Simulation summary

| Compound | Space group | Case | Theory | Remark | Result | lab value |
|---|---|---|---|---|---|---|
| ZrMgN2 | #141 | (001)-plane biaxial strain: -3%, cell clamped out of plane | revM11 | - | calculated smallest direct gap 6.725 eV | - |
| Ag3As11 | Cm | +1% biaxial strain in the (001) plane | DSH | - | calculated smallest direct gap 1.326 eV | - |
| InZr4N2S | #187 | - | r2SCAN meta-GGA | - | density 6.900 g/cm³; mean distance to the nearest neighbour 2.428 Å; lattice constant a 3.346 Å; lattice constant c 13.39 Å; mean distance from the N site to its 6 nearest neighbours 2.282 Å | - |
| MoO3 | #173 | biaxial ε∥ = +1.2%, (10-10) plane | r2SCAN+SOC | - | calculated band gap 2.62 eV | unstrained MoO3 (orthorhombic alpha-MoO3, Pnma): band gap = 3.2 eV |
| CaBa3SbTe2Cl | #71 | - | mBEEF | - | hole mass (harmonic mean over directions) 0.470 m_e | - |
| ordered TlBr0.6I0.4 | #12 | - | DFT (PBEsol) | - | volume 37.6 Å³ per atom | - |
| NaLiSn2Br6 | R3 | on the lattice of NaLiSn2Cl6 | DFT (PBEsol) | - | lowest optical phonon at the zone centre (negative if imaginary) 43.29 cm⁻¹ | - |
| SbNO | #9 | - | r2SCAN meta-GGA | - | lattice constant b 7.840 Å; lattice constant c 5.292 Å; density 4.150 g/cm³; mean distance to the nearest neighbour 1.931 Å; mean distance from Sb to its 4 nearest neighbours 1.934 Å | - |
| Cs4Cu4Te3Se | Cm | -1.5% uniaxial strain along [100] | r2SCAN meta-GGA | - | lowest optical phonon at the zone centre (negative if imaginary) 14.97 cm⁻¹; mean electronic relative permittivity 4.237; long-wavelength refractive index (mean over directions) 2.058 | - |
| Mg2AsPSe6 | #146 | - | MACE-MPA-0+D3(BJ) (machine-learned potential) | - | volume 24.2 Å³ per atom | - |
| Ge | #96 | - | r2SCAN meta-GGA | - | volume 20.9 Å³ per atom | volume = 20.45 Å³/atom (diffraction) |
| FePt3 | P4/mmm | - | EAM (force field) | - | volume 13.9 Å³ per atom | FePt3 (Pm-3m): volume = 14.42 Å³/atom (diffraction) |
| wurtz-stannite CdCu2SiS4 | - | uniaxial strain ε = +0.75% along [010] | DFT (PBEsol) | without LO-TO splitting | top optical phonon 510 cm⁻¹ | - |
| Mo2VNb | #123 | - | DFT (PBEsol) | - | density of states within about 0.2 eV of the Fermi level 0.667 states/eV per atom; mean Fermi velocity 6.837 10⁵ m/s; shear modulus (Hill average) 84.19 GPa; Young's modulus (Hill average) 225.6 GPa; elastic constant C11 342.9 GPa; elastic constant C12 213.8 GPa | - |
| AlCuSe2 | #84 | - | optPBE-vdW | - | energy of formation -0.58 eV per atom | - |
| Ga2In2S5Se | #5 | uniaxial strain ε = -3% along [100] | r2SCAN meta-GGA | - | volume 20.6 Å³ per atom | - |
| SrNaSb | #216 | - | optB88-vdW | without LO-TO splitting | top optical phonon 147 cm⁻¹ | - |
| wurtzite-derived Zn2PN3 | - | - | PET-OMAD-S (machine-learned potential) | - | energy of formation -0.52 eV per atom | - |
| Cu3Ir | #139 | - | PET-MAD-S 1.6 (machine-learned potential) | without LO-TO splitting | top optical phonon 241 cm⁻¹ | - |
| SnW2S3Se3 | #8 | biaxial ε∥ = -0.8%, (001) plane | rVV10 | without LO-TO splitting | top optical phonon 352 cm⁻¹ | - |
| Sc2N | #166 | - | PET-OMat-S (machine-learned potential) | - | lowest optical phonon at the zone centre (negative if imaginary) 207.6 cm⁻¹ | - |
| SiTe2 | #122 | - | DFT (PBEsol) | - | calculated band gap 0.74 eV | - |
| YCuAu2 | I4/mmm | - | r2SCAN meta-GGA | - | calculated band gap 0.00 eV | - |
| Mo3Sb | #223 | - | PET-OMat-S (machine-learned potential) | - | longitudinal speed of sound in a polycrystal 5.808 km/s; transverse speed of sound in a polycrystal 3.139 km/s; elastic Debye temperature 408.4 K | - |
| SrZn2TeO6 | R-3 | - | r2SCAN meta-GGA | - | calculated band gap 3.04 eV | - |
| ordered Cd0.25Zn0.75S | #38 | biaxial ε∥ = -1.6%, (001) plane | DFT (PBEsol) | - | static permittivity 9.2 | - |
| SrAg5 | F-43m | - | r2SCAN meta-GGA | - | density 8.316 g/cm³; mean distance to the nearest neighbour 2.958 Å; lattice constant a 7.941 Å; mean distance from the Sr site to its 16 nearest neighbours 3.330 Å | SrAg5 (hexagonal, P6/mmm): density = 8.16 g/cm³ |
| AgNaS | #216 | - | RPA@r2SCAN | - | energy of formation -0.74 eV per atom | - |
| H6O2ICl | #160 | - | r2SCAN+rVV10 | - | hole mass (harmonic mean over directions) 2.869 m_e; energy of mixing from H3OI and H3OCl in the R3m structure 7.239 meV/atom | - |
| Ag2SCl6 | #12 | - | PET-MAD-S 1.6 (machine-learned potential) | - | lowest optical phonon at the zone centre (negative if imaginary) -25.27 cm⁻¹ | - |
| RuAsSe | #14 | - | PET-OMAD-S (machine-learned potential) | - | energy of formation -0.46 eV per atom | - |
| HfHgCl6 | #148 | - | DFT (PBEsol) | - | bulk modulus 22 GPa | - |